We ran HSEsol on the point defect Al_B in w-BN (P63mc, no. 186) (1-in-24 replacement) and found that its computed maximum gap around the Fermi energy is 6.447 eV and its computed energy gap between occupied and unoccupied states is 6.447 eV. When undoped BN (hexagonal, P63/mmc) is measured, the band gap is 6.4 eV (approximate).
When a neutral Si vacancy in HfSiO4 (F-43m) (24-atom cell) is calculated with AM05, the computed maximum gap around the Fermi energy is 3.441 eV and the computed energy gap between occupied and unoccupied states is 0.153 eV. Experiment gives undoped HfSiO4 (amorphous) a band gap of 6.0 eV.
When a neutral O vacancy (site 3 of 3) in GeSi3O8 (Cmmm) (24-atom cell) is calculated with optB86b-vdW, the computed maximum gap around the Fermi energy is 3.500 eV and the computed energy gap between occupied and unoccupied states is 3.500 eV.
When P substituting for O in beta-TaNO (P21/c) (1 in 8) is calculated with BLYP (remark: doubtful), the computed maximum gap around the Fermi energy is 0.371 eV. Measurements on undoped TaNO (P21/c) find a band gap of 2.5 eV (approximate value).
When the neutral point defect Va_O (next to 1 Ti) in Pb2ZrTiO6 (P4mm, no. 99) (30-atom host supercell) is calculated with HSE03, the computed maximum gap around the Fermi energy is 1.975 eV and the computed energy gap between occupied and unoccupied states is 0.000 eV.
We ran HSE06@PBE on the neutral point defect As_Al (next to 2 As and 2 Sb) in Al3As2Sb (Imm2, no. 44) (30-atom host supercell) (remark: doubtful) and found that its computed maximum gap around the Fermi energy is 0.638 eV.
When the point defect Al_Si (site 2 of 2) in SnGeSi2O8 (P1, no. 1) (1-in-4 replacement) is calculated with HSE06@PBE, the computed maximum gap around the Fermi energy is 3.976 eV, the computed energy gap between occupied and unoccupied states is 0.904 eV, the total magnetic moment per cell is 1 μB and the highest spin moment of any atom is 0.196 μB.
We ran HSE06@PBE on Lu2TaNbO8 (P2, no. 3) and found that its computed maximum gap around the Fermi energy is 5.638 eV and its computed energy gap between occupied and unoccupied states is 5.638 eV.
We ran PBE+D3(BJ) on K2AlF5 (P4/mmm, no. 123) and found that its computed maximum gap around the Fermi energy is 6.596 eV and its computed energy gap between occupied and unoccupied states is 6.596 eV.
We ran PBE on the neutral point defect Va_Mg in MgZn3O4 (P3m1, no. 156) (-2% biaxial strain in the (0001) plane, 32-atom supercell) (remark: doubtful: the moment doesn't fit the electron count, so bands are partly filled on this k-mesh) and found that its computed maximum gap around the Fermi energy is 1.447 eV and its computed energy gap between occupied and unoccupied states is 0.000 eV. Experiment gives Mg0.25Zn0.75O (alloy, wurtzite, P63mc) a band gap of 3.8 eV (film, 300 K, optical absorption).
When a neutral Ge-on-Si antisite in Ge2SiN4 (Imma) (28-atom cell) is calculated with HSE06@PBE, the computed maximum gap around the Fermi energy is 3.444 eV and the computed energy gap between occupied and unoccupied states is 3.444 eV.
We ran r²SCAN on the neutral point defect Nb_i in Na2TaNbO6 (C2, no. 5) (30-atom host supercell) and found that its computed maximum gap around the Fermi energy is 2.607 eV and its computed energy gap between occupied and unoccupied states is 0.876 eV.